DFT results

Q: What does DFT-r2SCAN give for Cs3AgS (P63/mmc) (remark: doubtful)?
A: The directional harmonic mean hole mass ⟨1/mh*⟩⁻¹ is 3.501 mₑ.

Task: estimate the DFT-PBE result for cubic Ba2BiTaO6 (uniaxial [001] strain of -1.5%).
Answer: computed Eg 2.6 eV
When Ba2BiTaO6 (R-3) is measured, the band gap is 3.2 eV (film, 40 nm, optical absorption).

Q: What does PET-MAD-S 1.6+D3(BJ) (machine-learned potential) give for BiTe (P-3m1) ((0001)-plane biaxial strain: -0.8%)?
A: The average volume per atom is 35 Å^3/atom.
Measurements on unstrained BiTe (P-3m1) find a volume of 33.89 Å³/atom (diffraction).

Task: estimate the DFT-PBE result for ScGaO3 (R3c) (+2% biaxial strain in the (0001) plane).
Answer: a 5.334 Å, length of lattice vector c 13.73 Å, ρ_calc 4.789 g/cm^3, average nearest-neighbor distance ⟨dNN⟩ 1.999 Å, shortest Sc nearest-neighbour distance 2.110 Å and largest Sc–ligand distance in the first coordination shell 2.196 Å